Computed values

At the r2SCAN meta-GGA level, Ba3HfRe2O9 [#65] shows a volume of 13.6 Å³/atom.
According to r2SCAN meta-GGA, Li2Ga5 [#123] has a density ρ of 5.22 g/cm^3, an E_hull (compound itself excluded from the hull) of 152 meV atom⁻¹, an atomization energy per atom of 2.59 eV atom⁻¹ and an electronic density of states at the Fermi level N(E_F) of 0.32 per eV per atom.
According to HSE06 hybrid DFT, rubidium tetrafluoroaurate(III) [#140] has a calculated band gap E_g of 4.69 eV.
At the r²SCAN+rVV10 level, K2Mn3S4 [#12] shows a calculated band gap E_g of 1.86 eV.
According to r2SCAN meta-GGA, InNbO3 [#160] has a density ρ of 6.19 g/cm^3, an E_hull (compound itself excluded from the hull) of 180 meV atom⁻¹ and an atomization energy per atom of 5.64 eV atom⁻¹.
At the HSE06 hybrid DFT level, NaBa2Nb3O10 [Amm2] shows a calculated smallest direct gap of 3.07 eV.
According to r2SCAN meta-GGA, K2NaFeO2 [#40] has a net magnetic moment μ of 0.00 μB per atom.
At the HSE06 hybrid DFT level, YCuZnP2 [#156] shows a bandgap calculated with the HSE06 hybrid functional of 0.49 eV.
According to r2SCAN meta-GGA, PTeO3F3 [#9] has a density ρ of 3.08 g/cm^3, an E_hull (compound itself excluded from the hull) of 3 meV atom⁻¹ and an atomization energy per atom of 4.24 eV atom⁻¹.
In experiments on NbC (Fm-3m), the shear modulus is 198 GPa (room-temperature experiment of Brown et al. 1966) and the Young's modulus is 580 GPa. At the r2SCAN meta-GGA level, rock-salt columbium carbide shows a rigidity modulus of 215 GPa and an elastic modulus of 524 GPa.
According to DFT (PBE), Mg2BeTeF4 [#122] has a volume of 22.6 Å³/atom.
According to r2SCAN meta-GGA, Au4Ti5N4 [#164] (remark: the magnetic order is undecided) has a maximum local magnetic moment of 0.18 μB, a magnetisation μ_0M of 0.05 T, a spin polarization ratio at the Fermi energy (absolute value) of 1 % and a magnetic energy difference ΔE = E_other − E_FM (lowest-energy other order) of 0.0 meV per magnetic atom.
According to HSE06 hybrid DFT, KCuSe [#187] has a calculated smallest direct gap of 1.38 eV.
According to r2SCAN meta-GGA, UCr4C4 [#87] has a density ρ of 8.39 g/cm^3, an E_hull (compound itself excluded from the hull) of -40 meV atom⁻¹, an atomization energy per atom of 5.68 eV atom⁻¹ and an electronic density of states at the Fermi level N(E_F) of 0.37 per eV per atom.
According to r²SCAN+rVV10, Zr2IBr3 [#6] has a calculated band gap E_g of 0.78 eV.
At the r2SCAN meta-GGA level, full-Heusler LiIrGa2 shows a net magnetic moment μ of 0.00 μB per atom.
According to r2SCAN meta-GGA, HfNiGe [#62] has a volume of 15.1 Å³/atom.
At the HSE06 hybrid DFT level, SiAsH [#82] shows a calculated smallest direct gap of 2.67 eV.
According to r²SCAN+U, Ag2Ni2TiO5 [#6] has a magnetic energy difference ΔE = E_other − E_FM (lowest-energy other order) of -11 meV per magnetic atom.
According to HSE06 hybrid DFT, 1T-vanadium(II) iodide has a calculated smallest direct gap of 3.82 eV.
According to r2SCAN meta-GGA, K2MnTe2 [#72] has a calculated smallest direct gap of 2.75 eV.
According to r²SCAN+rVV10, Cs3AuSe [P4/nmm] has a formation enthalpy of -0.90 eV atom⁻¹.
At the r²SCAN+U level, BiCoAsO6 [P1] shows a volume of 12.3 Å³/atom.
According to HSE06 hybrid DFT, Ba2SrWO6 [#12] has a calculated band gap E_g of 4.33 eV.